V3Te2Se4 in Cm, monoclinic
functional: r2SCAN+D3(BJ)
volume: 21.3 Å3/atom

In3PAs2 in Imm2, orthorhombic, (100) surface, 4.3 Å film
functional: r2SCAN
theoretical bandgap: 1.94 eV
experimental value: bulk In3PAs2 (alloy, F-43m): band gap 0.7 eV (0 K, transmission edge and photoluminescence)

Hf2Sb in I4/mmm, tetragonal, (001) surface, 4.7 Å film
functional: PBEsol
density of states within about 0.2 eV of the Fermi energy: 1.234 states/eV per atom

CuZn2GaSe4 in R3m, rhombohedral
functional: LDA
density of states within about 0.4 eV of the Fermi energy: 0.205 states/eV per atom

chalcopyrite CdSnSb2
functional: MACE-MPA-0 (machine-learned potential)
bulk modulus B_0: 40 GPa

tetragonal silver indium sulfide, point defect Si(Ag), 1 in 10
functional: PBEsol
ΔE_sub: 1.92 eV

In3AlP3As in Pmm2, orthorhombic, point defect V(As) (q = 0), 32-atom cell
functional: PBEsol
remark: doubtful: the moment doesn't fit the electron count, so bands are partly filled on this k-mesh
total spin moment m_s of the cell: 0.695 Bohr magnetons
maximum atom-resolved spin moment: 0.040 Bohr magnetons

In4AlP2As3 in Cm, monoclinic
functional: r2SCAN+D4+SOC
theoretical bandgap: 0.77 eV

Heusler ScNi2Al
functional: r2SCAN+rVV10
volume: 13.4 Å3/atom

AlGeP in P3m1, trigonal, (11-20) surface, 9.8 Å film
functional: HSE06
theoretical E_g (direct): 0.957 eV

alumina in P2_1/c, monoclinic, (010) surface, 18.0 Å film
functional: HSE06
theoretical E_g (direct): 4.908 eV
experimental value: bulk Al2O3 (α, R-3c): band gap 8.7 eV (single crystal)

Zr3Nb2N5 in C2/m, monoclinic, (110) surface, 12.0 Å film
functional: HSE12
vacuum work function: 3.45 eV

Ir6CoNi in C2/m, neutral Ir vacancy (next to 3 Co, 8 Ir and 1 Ni), 32-atom cell
functional: r2SCAN
mean radial displacement of the defect's first coordination shell (positive outward): -0.037 angstrom
maximum atomic displacement in the host lattice: 0.065 angstrom

BiSb3Te6, (010) film, about 8 Å thick (on the ordered crystal's own axes)
functional: PBEsol
E_vac − E_VBM: 4.86 eV

MgZrNi2 in Amm2, orthorhombic, (010) surface, 6.7 Å film
functional: r2SCAN
vacuum work function: 3.63 eV

V2WSi2 in P4/mbm, tetragonal, (100) surface, 16.1 Å film
functional: r2SCAN
average nearest-neighbor distance: 2.429 angstrom
z_max − z_min of the slab's atomic positions: 14.80 angstrom
minimum nearest-neighbour distance: 2.358 angstrom